Simulation summary

C10H10ClFN2OS (P-1) was studied in hybrid DFT (HSE06), where its calculated energy gap equals 3.68 eV.

Within hybrid DFT (HSE06), monoclinic ScY₂Na₃S₆ (#12) is found to have a calculated energy gap of 3.08 eV.

Hg(ClO4)2·6H2O (P-3m1) was studied in hybrid DFT (HSE06), where its calculated energy gap equals 5.64 eV.

orthorhombic GaIn₂TlSe₄ (#23) was studied in hybrid DFT (HSE06), where its calculated energy gap equals 0.58 eV.

Mg7Sn5 (C2/m) was studied in DFT (r2SCAN), where its calculated energy gap equals 0.00 eV.

Measurements on BiSiTe3 (R-3) find a band gap of 0.25 eV (infrared absorption edge). Within hybrid DFT (HSE06), BiSiTe3 (R-3) is found to have a calculated energy gap of 1.24 eV.

Within DFT (r2SCAN), LaNiPdSnSb (P4/nmm) is found to have a calculated energy gap of 0.00 eV.

Within DFT (r2SCAN), trigonal Ag₂PdMg₆ (#164) is found to have a calculated energy gap of 0.00 eV.

monoclinic Ac₂PbSi₂S₈ (#9) was studied in r²SCAN+rVV10, where its calculated energy gap equals 2.88 eV.

Within hybrid DFT (HSE06), Ga2V4O9 (C2/c) is found to have a calculated energy gap of 2.40 eV.

orthorhombic Th₃CrN₆ (#36) was studied in hybrid DFT (HSE06), where its calculated energy gap equals 2.57 eV.

monoclinic NpCu₂Ra₂Se₅ (#12) was studied in r²SCAN+rVV10, where its calculated energy gap equals 0.45 eV.